AuGeLaY in Amm2 | r²SCAN | atomic volume: 26.0 Å^3/atom
GePtSe2Te2 in P-1 | rVV10 | mass per unit volume: 7.524 g/cm3 | nearest-neighbor distance averaged over all atoms: 2.660 Å | cell parameter a: 6.758 Å | length of lattice vector b: 6.833 Å | unit-cell edge length c: 7.879 Å | mean Pt–neighbor distance (6 nearest neighbors): 2.679 Å
C3OZr4 in Cmmm | r²SCAN | enthalpy of formation: -1.58 eV atom⁻¹
YRh2PtB in P4/mmm | PBEsol | calculated energy gap: 0.00 eV
ordered Cd0.25Hg0.25Zn0.5Se0.75Te0.25 in P1 | Stillinger-Weber (force field) | G_VRH: 26.93 GPa | aggregate Young's modulus Y (VRH): 70.25 GPa | highest Γ-point phonon frequency of the simulation cell: 311.4 cm-1 | energy of mixing ΔE_mix (reference states: Cd2Zn2Se3Te and Hg2Zn2Se3Te, both in space group C2): -0.077 meV per atom | ν_VRH: 0.304 | polycrystalline longitudinal elastic wave velocity v_l: 3.901 km/s
CGe3 in R-3m, using the Si3C cell parameters | HSE06 | density of states N(E) averaged over approximately E_F ± 0.2 eV: 0.094 states/eV per atom
Pt2S5SeTi in P3m1 | LAK (remark: doubtful: it includes the strain energy of another functional's geometry) | enthalpy of formation: -0.77 eV atom⁻¹
Ca6In3NiPd2 in Cmmm | r²SCAN | density of states N(E) averaged over approximately E_F ± 0.4 eV: 0.528 states/eV per atom | highest Γ-point phonon frequency of the simulation cell: 210.2 cm-1 | energy of mixing ΔE_mix (reference states: Ca2PdIn and Ca2NiIn, both in space group P4/mmm): 2.592 meV per atom
K2CaCl4 in C2/m | LDA | atomic volume: 25.8 Å^3/atom
B4YZr in P6/mmm | PET-OMat-S (machine-learned potential) (remark: without LO-TO splitting) | highest phonon wavenumber at q = 0 (without LO–TO splitting): 719 cm-1
LaFeRhSi2 in F222 | GAM | atomic volume: 16.1 Å^3/atom
chalcopyrite cadmium tin phosphide in I-42d | HSE06 | calculated direct gap E_g,dir: 1.176 eV; vs experimental value: band gap = 1.17 eV (chalcopyrite, 298 K, direct)
ordered In0.2Ga0.8As0.4P0.6 in R3m | MACE-MPA-0 (machine-learned potential) | lowest zone-center optical phonon frequency (negative if imaginary): 44.53 cm-1
C2Nb2TaV in Cm | PBEsol | mass per unit volume: 9.390 g/cm3 | nearest-neighbor distance averaged over all atoms: 2.100 Å | cell parameter a: 10.88 Å | length of lattice vector b: 3.074 Å | unit-cell edge length c: 5.238 Å | β (conventional cell): 116.9 °
B2 MnNi | r²SCAN | atomic volume: 12.5 Å^3/atom; vs experimental value: volume = 13.23 Å³/atom (diffraction)
KSnAs in P3m1 | PBEsol | CBM effective mass: 0.09 m0
BaCaOS in P6_3mc | HISS+SOC | calculated direct gap E_g,dir: 5.023 eV
ordered In1.25Ga0.25Al0.5O3 in P1 | HSE06 | enthalpy of formation: -2.01 eV atom⁻¹
Pt4Ti3 in I4/mmm | PBEsol | atomic volume: 15.6 Å^3/atom
ordered Cs1.5Rb0.5AgBi in Pm | PBEsol | bulk modulus B: 14 GPa
Ga4NP2Sb in P3m1 | MS-PBEl | density of states N(E) averaged over approximately E_F ± 0.2 eV: 0.110 states/eV per atom
Al3PtRhRu in Amm2, (001) plane strained biaxially by -1.5% | r²SCAN (remark: without LO-TO splitting) | highest phonon wavenumber at q = 0 (without LO–TO splitting): 369 cm-1
CsCuK4O2Se in P4/mmm, uniaxial strain ε = +1.5% along [001] | PBEsol (remark: doubtful) | static dielectric constant: 9.3
As4OS3 in P1, (001) plane strained biaxially by +3% | mBEEF | calculated energy gap: 0.41 eV
Ti3VW2 in P4/mmm | PBEsol (remark: not the ground state; doubtful) | density of states N(E) averaged over approximately E_F ± 0.2 eV: 1.838 states/eV per atom | G_VRH: 37.09 GPa | aggregate Young's modulus Y (VRH): 104.2 GPa | C11: 231.4 GPa | C12: 159.9 GPa | C13: 156.6 GPa
KSe8 in I-4m2 | PBEsol (remark: doubtful: it relaxed to a cell whose proportions differ from the given one's by over 8%) | atomic volume: 33.7 Å^3/atom
GaAl3BP5 in R3m, +2% biaxial strain in the (0001) plane | DD-PBE0 | calculated direct gap E_g,dir: 1.436 eV
Sn2SiGe2 in R3m, at 6 GPa | PET-OMat-S (machine-learned potential) | lowest zone-center optical phonon frequency (negative if imaginary): 18.67 cm-1
Y3PtNi2 in P4/mmm | HSE06 | enthalpy of formation: -0.69 eV atom⁻¹
CuGaRhTi in F-43m, (111) plane strained biaxially by +2.4% | PBEsol | calculated energy gap: 0.00 eV
Ba2RuSe6Sr in I4/m | r²SCAN | density of states N(E) averaged over approximately E_F ± 0.2 eV: 0.462 states/eV per atom | spin polarization near E_F: -60.07 % | max. atomic spin moment m_s: 0.945 Bohr magnetons
ZrSi3C4 in Amm2 | MVS | CBM effective mass: 0.42 m0